| formula | symmetry | case | theory | remark | result | observed |
|---|---|---|---|---|---|---|
| Ga2S2Se | Imm2 | (100) surface, 3.7 Å film | HSE06@PBE | - | ionization energy 6.76 eV | - |
| Zn2SeTe | P2 | - | DFT (PBEsol) | - | ΔHf -0.38 eV atom⁻¹ | - |
| Hf5SnC6 | P-62m | - | SCAN | doubtful: it includes the strain energy of another functional's geometry | SnC–HfC mixing energy (P63mc endmembers as reference) 100.4 meV/atom | - |
| SnGeO4 | Pmn2_1 | (100) surface, slab thickness = 9.3 Å | hybrid DFT (HSE06) | - | calculated minimum direct energy gap 1.883 eV | - |
| AlZr | P-6m2 | V substituting for Zr, 1 in 18 | DFT (r2SCAN) | - | near-Fermi-level density of states (DOS, window half-width ≈ 0.4 eV) 0.938 states/eV per atom | - |
| Sc5InY2N8 | Pm | - | DFT (PBEsol) | - | orientationally averaged effective hole mass (harmonic average) 0.426 m_0; Sc3YN4–In3YN4 mixing energy (P21/m endmembers as reference) 16.80 meV/atom | - |
| γ-gallium monoselenide | R3m | Ga_Se^{0} defect (site 1 of 2), cell size N_atoms = 52 | r2SCAN+D4 | - | net μ_spin per cell 1 μ_B; largest local spin magnetic moment μ_spin 0.097 μ_B | - |
| Zr2CSn MAX phase | P63/mmc | B substituting for C, 1 in 8 | r2SCAN+rVV10 | - | near-Fermi-level density of states (DOS, window half-width ≈ 0.4 eV) 0.360 states/eV per atom | - |
| MgLa2TiO6 | P2_1/c | (010) surface, slab thickness = 5.6 Å | DFT (PBEsol) | - | EA 1.94 eV | - |
| Sn2S3Te | Imm2 | (110) surface, slab thickness = 5.4 Å | DFT (PBE) | - | mean NN distance 2.560 Å; geometric slab thickness excluding atomic radii 3.407 Å; shortest interatomic distance 2.438 Å | - |
| HfZrO4 (hafnium zirconate) | Pmn2_1 | Ti_Zr defect, sublattice concentration 1/4 | r2SCANh | - | calculated largest Eg near the Fermi energy 3.989 eV; calculated gap between the highest occupied and lowest unoccupied levels 3.989 eV | - |
| VMnB8 | P2/m | (110) surface, slab thickness = 4.9 Å | DFT (PBE) | doubtful | surface energy 2.01 J/m2 | - |
| NaLi3H4 | Pm-3m | neutral Na vacancy, 32-atom cell | DFT (r2SCAN) | - | average outward relaxation of the first-neighbor shell around the defect -0.015 Å; maximum change in position of a host atom 0.111 Å | - |
| β-indium(II) selenide | - | sheet, 3-layer | rVV10 | - | calculated minimum direct energy gap 0.596 eV | bulk InSe (P63/mmc): band gap 1.28 eV |
| Bi2BrI5 | Cm | Br_I^{0} defect (site 1 of 3), relative to the pure elements, supercell of 24 atoms | r2SCAN+D3(BJ) | doubtful: it includes the strain energy of another functional's geometry | E_form -0.33 eV | - |
| SnSb2Se2Te2 | R3m | sheet, thickness 1 layer | hybrid DFT (HSE06) | - | calculated minimum direct energy gap 0.586 eV | - |
| bcc elemental iron | - | (001) surface, slab thickness = 9.9 Å | DFT (PBE) | - | workfunction 3.88 eV | work function 4.67 eV ((001) face) |
| InGaAlN3 | P2_1 | - | DFT (PBEsol) | - | orientationally averaged effective hole mass (harmonic average) 0.457 m_0; shear modulus (VRH average) 90.28 GPa; Young's modulus (Voigt–Reuss–Hill average) 230.9 GPa; Γ-point frequency of the computational cell's topmost phonon branch 691.8 cm-1; ν_VRH 0.279; estimated Vickers hardness (empirical correlation) 13.63 GPa | - |
| B27 titanium monosilicide | - | (010) surface, slab thickness = 5.4 Å | DFT (LDA) | - | mean NN distance 2.415 Å; geometric slab thickness excluding atomic radii 3.830 Å; shortest interatomic distance 2.348 Å | - |
| SrCl2 (strontium dichloride) | Pnnm | (100) surface, slab thickness = 16.5 Å | r2SCAN+D3(BJ)-ATM | - | calculated energy gap 5.73 eV | bulk SrCl2 (Fm-3m): band gap 7.5 eV (Cl K and L2) |
| ThRu3B2 | P6/mmm | Va_Th^{0} defect, cell size N_atoms = 36 | r2SCAN+D3(BJ)-ATM | - | near-Fermi-level density of states (DOS, window half-width ≈ 0.4 eV) 0.626 states/eV per atom | - |
| Pt2S2SeTe | P3m1 | S_Pt^{0} defect (next to 3 S and 3 Se), relative to the pure elements, supercell of 24 atoms | r2SCAN+rVV10 | doubtful: it includes the strain energy of another functional's geometry | E_form 2.38 eV | - |
| Pd3Ni3GeSi2 | P3 | Zn_Si defect (next to 3 Ni and 6 Pd), sublattice concentration 1/6 | DFT (PBE) | - | substitution energy E_sub 1.04 eV | - |
| TiSiN2O | P2_1 | - | PBE+U | - | shear modulus (VRH average) 44.67 GPa; Young's modulus (Voigt–Reuss–Hill average) 114.2 GPa; ν_VRH 0.278 | - |
| rutile hafnium(IV) oxide | P4_2/mnm | (001) surface, slab thickness = 6.4 Å | DFT (PBE) | - | EA 2.28 eV | HfO2 (phase not stated): electron affinity 2.5 eV |
| Pb6SeTe5 | P-3m1 | Bi_Pb defect (site 3 of 3), sublattice concentration 1/18 | DFT (r2SCAN) | - | substitution energy E_sub 1.35 eV | - |
| HfTe2 | P-3m1 | - | PBE+D3(BJ) | - | atomic volume 28.7 Å³/atom | - |
| Ti2VPt | Fm-3m | - | DFT (r2SCAN) | - | near-Fermi-level density of states (DOS, window half-width ≈ 0.4 eV) 0.769 states/eV per atom; DOS spin polarization near EF -55.78 %; largest local spin magnetic moment μ_spin 1.550 μ_B | - |
| BaAgO2 | Cmcm | (001) surface, slab thickness = 4.4 Å | rev-vdW-DF2 | doubtful: it includes the strain energy of another functional's geometry | surface energy 0.80 J/m2 | - |
| argutite (germanium(IV) oxide) | - | N_O defect, sublattice concentration 1/16 | DFT (PBEsol) | doubtful | largest local spin magnetic moment μ_spin 0.601 μ_B | - |
| Sn3GeO8 | Cmmm | - | DFT (PBEsol) | - | cell length a 6.613 Å; b 6.640 Å; c 6.277 Å | - |
| HgMg3S2Te2 | P3m1 | (11-20) surface, slab thickness = 8.6 Å | DFT (PBEsol) | - | mean NN distance 2.507 Å; geometric slab thickness excluding atomic radii 7.676 Å; shortest interatomic distance 2.364 Å | - |